[DFT-r2SCAN] BaPbZr2O6 (R3, no. 146): computed energy gap = 3.6 eV
[HSEsol] Y3PtIn5 (P-62m), (10-10) surface, 12.8 Å film: computed energy gap = 0.0 eV
[HSE06+D3] TiMo2S3Se3 (Cm, no. 8), two-dimensional crystal, 1 layer: computed energy gap = 0.8 eV
[DFT-r2SCAN] NaPSe3 (C2/m, no. 12): computed energy gap = 1.5 eV
[SCAN+rVV10] ScPt2Zn (I-4m2, no. 119), (1 0 0) surface plane, 5.7 Å film: computed energy gap = 0.0 eV
[DFT-PBEsol] Nb4Pt (Fmmm, no. 69), (1 0 0) surface plane, 3.4 Å film: computed energy gap = 0.0 eV
[DFT-r2SCAN] TiMo3 (Cmmm, no. 65), (1 0 0) surface plane, 9.4 Å film: computed energy gap = 0.0 eV
[WC] YIr3AlB (P6_3/mmc, no. 194): computed energy gap = 0.0 eV
[DFT-HSE06] SrRhCoAs2 (I-4m2, no. 119), (1 0 0) surface plane, 5.9 Å film: computed energy gap = 0.0 eV
[HISS+SOC] Tl2Cu2HfSe4 (C2/m, no. 12), (0 1 0) surface plane, 5.8 Å film: computed energy gap = 1.8 eV
[DFT-PBEsol] Co3AuSn2, (10-10) film, about 11 Å thick (on the ordered crystal's own axes), with Bi for the outermost Sn: computed energy gap = 0.0 eV
[vdW-DF2] Ca3LaGe2 (Pmc21), (110) surface, 4.2 Å film: computed energy gap = 0.0 eV
[HSEsol] V2Mo3Cr4 (P-3m1, no. 164), (10-10) surface plane, 14.5 Å film: computed energy gap = 0.0 eV
[DFT-HSE06] TaFeB4 (P6/mmm, no. 191), (11-20) surface plane, 4.6 Å film: computed energy gap = 0.0 eV
[HSE03] Ag8Cu (P-31m), (0001) surface, 6.9 Å film: computed energy gap = 0.0 eV
[DFT-HSE06] FeSc2Si2 (Immm): computed energy gap = 0.0 eV
[HISS] Sr2IrGa2 (C2/m, no. 12), (0 1 0) surface plane, 8.7 Å film: computed energy gap = 0.0 eV
[HISS] Zn2Ge3O8 (C2/m, no. 12): computed energy gap = 5.3 eV
[MS-PBEl] Cu2ZnSnS2Te2 (Fmm2, no. 42): computed energy gap = 0.0 eV
[SOGGA] ordered Pb4SnSe3Te0.5S1.5 (Pm, no. 6): computed energy gap = 0.0 eV
[DFT-PBEsol] Cu3ZnAl2 (Imma), (001) surface, 12.5 Å film: computed energy gap = 0.0 eV
[DFT-HSE06] Sn4PtS3Se7 (Cm, no. 8): computed energy gap = 1.5 eV
[DFT-HSE06] Mg5Y, (101)-oriented film, about 13 Å thick ({301} on the underlying tetragonal axes), with Ag for the outermost Mg: computed energy gap = 0.0 eV
[DFT-PBEsol] ZrNb2C3 (Immm): computed energy gap = 0.0 eV
[DFT-r2SCAN] Ti3Ru (P4/mmm), (110) surface, 4.3 Å film: computed energy gap = 0.0 eV
[DFT-PBEsol] CdZnSe2 (Pmn21): computed energy gap = 0.7 eV [measured: CdZnSe2 (alloy, F-43m): band gap = 2.1 eV (experimental value quoted from Adachi's 2009 compilation)]
[HSE12s] TiWCu, (100)-oriented film, about 8 Å thick (on the ordered crystal's own axes), with Ni for the outermost Cu: computed energy gap = 0.0 eV
[WC] CaBi, (10-10)-oriented film, about 13 Å thick: computed energy gap = 0.0 eV
[HISS] Pt5Zn2Al (Pbam, no. 55): computed energy gap = 0.0 eV
[DFT-HSE06] MgPtNiAl (F-43m, no. 216), (1 1 0) surface plane, 4.3 Å film: computed energy gap = 0.0 eV
[DFT-HSE06] Sc2IrPt (P4/mmm), (110) surface, 4.5 Å film: computed energy gap = 0.0 eV
[DFT-PBEsol] NaCu3ZrTeSeS2 (Cm, no. 8): computed energy gap = 1.4 eV